How well do first-principles methods describe Na2S·5H2O (Cmcm)?

Volume. Measurements give 9.79 Å³/atom (diffraction). Calculations give 9.37 Å³/atom with r2SCAN+rVV10 and 9.56 Å³/atom with r2SCAN meta-GGA.

Density. Experiment gives 1.58 g/cm³. Calculations give 1.62 g/cm³ with r2SCAN meta-GGA and 1.66 g/cm³ with r2SCAN+rVV10.

Formation energy. Measurements give -452.7 kcal/mol for Na2S(H2O)5, or -1.091 eV/atom (formation enthalpy, 298 K) and -453.8 kcal/mol for Na2S(H2O)5, or -1.093 eV/atom (formation enthalpy). Calculations give -1.134 eV/atom with r2SCAN+rVV10 and -1.109 eV/atom with r2SCAN meta-GGA.